Calculated properties

Formula	Space group	Case	Theory	Remark	Calculated smallest direct gap [eV]	experimental value
cubic perovskite cesium strontium trifluoride	-	-	r2SCAN0	-	9.670	-
ordered In0.5Ga0.5N	R3m, #160	-	revPBE	doubtful: the gap is so narrow that the bands may be crossed or inverted	0.144	In0.5Ga0.5N (alloy, wurtzite, P63mc): band gap 1.75 eV (film, 295 K, optical absorption)
Sc2PbS4	Pnma, #62	+2.4% biaxial strain in the (001) plane	PBE0	-	3.330	-
alpha-cristobalite SiO2	P41212	+0.75% biaxial strain in the (001) plane	HSE03	-	7.058	unstrained SiO2 (P42/mnm): optical gap 8.75 eV (single crystal, 290 K, optical absorption threshold)
ordered In0.25Ga0.5Al0.25Sb	Pmm2, #25	-0.5% uniaxial strain along [100]	DFT (r2SCAN)	-	0.558	-
ScInAlN3	Imm2	+0.8% uniaxial strain along [001]	AM05	-	1.989	-
MgZn2O3	I-4m2, #119	+1.2% biaxial strain in the (001) plane	DFT (r2SCAN)	-	1.946	MgZn2O3 (alloy, P63mc): band gap 3.99 eV (film, optical transmission)
ordered Ge0.25Si0.75O2	C2, #5	at 4 GPa	HSE06@PBE	-	6.817	-
KScSiO4	P6_3, #173	on the lattice of KAlSiO4	hybrid DFT (HSE06)	-	6.216	-
ordered W0.5Mo0.5S0.5Se1.5	Cm, #8	+5.4% shear strain between [010] and [100]	LDA (VWN)	doubtful: the k-points may have missed a band edge, or a crossing of bands	1.245	-
K3LaI6	Fm-3m, #225	-	HSE06@PBE	-	4.035	-
zirconium(IV) silicate (ZrSiO4)	F-43m, #216	-	GW (G₀W₀@PBE)	-	6.840	-
K2SeCl3I3	R3m, #160	at 2 GPa	DFT-PBEsol	-	1.140	-
InGa3Al2P6	R3, #146	-0.5% uniaxial strain along [1-100]	DFT-PBEsol	-	1.291	-
aluminium orthophosphate (AlPO4)	I-4, #82	-	DFT (r2SCAN)	-	6.500	-
rock-salt NaCl	Fm-3m	-3% uniaxial strain along [111]	DFT-PBE	-	5.144	unstrained NaCl (NaCl structure, Fm-3m): band gap 8.6 eV
ordered Ga0.5Al0.5As0.5Sb0.5	Pmm2, #25	-2% biaxial strain in the (001) plane	HSE06@PBE	-	0.850	-
niobium iron antimonide (NbFeSb)	F-43m, #216	+1.5% uniaxial strain along [001]	DFT-PBE	-	1.045	-
anhydrous lithium hydroxide (LiOH)	R3m, #160	-1.5% uniaxial strain along [0001]	GW (G₀W₀@PBE)	-	7.775	-
AgCuO	Cmme, #67	-	GW (G₀W₀@LDA)	doubtful: the step to a band edge, which was taken from another method's bands, may not hold here	0.972	-
LuTaN2F2	P-4m2, #115	-	PBE0@PBE	-	4.563	-
CsSnBrI2 perovskite	P4/mmm	-	HSE06@PBE	-	0.604	CsSnBrI2 (alloy, Pm-3m): band gap 1.37 eV (film, optical absorption onset)
ordered Zr0.5Ti0.5O2	I-4m2, #119	-3% biaxial strain in the (001) plane	DFT (r2SCAN)	-	3.198	unstrained Zr0.5Ti0.5O2 (alloy, Pbcn): band gap 3.65 eV (diffuse reflectance at room temperature)
lanthanum orthoniobate (LaNbO4)	Cmmm, #65	-	DFT (r2SCAN)	-	2.801	LaNbO4 (monoclinic fergusonite, C2/c): band gap 4.35 eV (powder, UV-vis diffuse reflectance)
WMoTe4	P-6m2	-3% biaxial strain in the (0001) plane	DFT-PBEsol	-	1.000	-
ordered Sn0.5Ge0.5Si2N4	Pm, #6	-	GFN1-xTB (tight binding)	-	1.836	-
ordered Ba0.5Ca0.5TiO3	Amm2, #38	-	HSE03	-	3.757	-
SnZnO2	P4mm	-	HSEsol	-	2.650	-
Mg8S7Se	P3m1	+1% uniaxial strain along [1-100], other dimensions held	HSE06@PBE	-	3.471	-
calcium nitride chloride (Ca2NCl)	R-3m, #166	-3% uniaxial strain along [0001], other dimensions held	DFT-PBEsol	-	2.146	-
fluorite TiO2	Fm-3m	-	HSEsol	-	3.319	TiO2 (anatase, I41/amd): smallest direct gap 3.5 eV
ordered Hf0.25Zr0.25Ti0.5O2	C222, #21	+1.6% uniaxial strain along [001]	DFT-PBEsol	-	2.196	-